* Sc2Rh5CuB2 (P4/mbm): r²SCAN+D3(BJ)-ATM DOS near EF (about ±0.4 eV) 0.465 states/eV per atom
* CdS2SeTeZn3 (Imm2): Stillinger-Weber (force field) volume per atom 24.0 A^3/atom
* AuCdKS2 (P2/c), As at the S position, 1/12 substitution: hybrid DFT (HSE06) computed maximum gap around the Fermi energy 1.496 eV, computed occupied-unoccupied gap 1.218 eV, net spin magnetic moment per cell 1 Bohr magnetons, maximum atom-resolved spin moment 0.322 Bohr magnetons
* IrSiZr(100) slab (Pnma), slab thickness = 13.0 Å: r²SCAN+SOC (remark: doubtful: it includes the strain energy of another functional's geometry) surface energy σ 2.62 J m-2
* Co2InNb2(101) slab (P4/mbm), slab thickness = 8.4 Å: DFT (r2SCAN) surface energy σ 2.17 J m-2
* Al6CuLi3Ni2Zr6 (P-6): DFT-PBEsol computed E_gap 0.00 eV
* Fe3Pd5(110) slab (P4/mmm), slab thickness = 5.7 Å: DFT-PBEsol work function φ 4.83 eV
* Sr2SnO4 (Cmce), Bi substituting for Sn, 1 in 4: AM05 computed maximum gap around the Fermi energy 2.023 eV, computed occupied-unoccupied gap 0.021 eV; vs lab value: undoped Sr2SnO4 (Cmce): optical gap = 4.6 eV (roughly, at an unstated temperature, by optical absorption)
* I2Na4O (I4/mmm): hybrid DFT (HSE06) computed maximum gap around the Fermi energy 3.658 eV, computed occupied-unoccupied gap 3.658 eV
* Br2ClTl3(001) slab (Immm), slab thickness = 13.7 Å: hybrid DFT (HSE06) valence band maximum below the vacuum level 6.07 eV
* AuNb(100) slab (Cmme), slab thickness = 7.2 Å: MS-PBEl work function φ 4.29 eV
* KMgRbSnTe4 (I222): DFT (LDA) conduction-band effective mass 0.31 m₀
* Mg11PtSr (C2/m), Ba at the Sr position, 1/4 substitution: DFT (r2SCAN) ΔE_sub 0.08 eV
* Hf3TiS4Se4 (Cm), sheet, 1 layer: DFT (LDA) computed E_gap 0.19 eV
* ClO3SeTm(010) slab (Pnma), slab thickness = 6.9 Å: HISS maximum atom-resolved spin moment 1.969 Bohr magnetons
* CHf6N5 (R-3): DFT (r2SCAN) DOS near EF (about ±0.4 eV) 0.209 states/eV per atom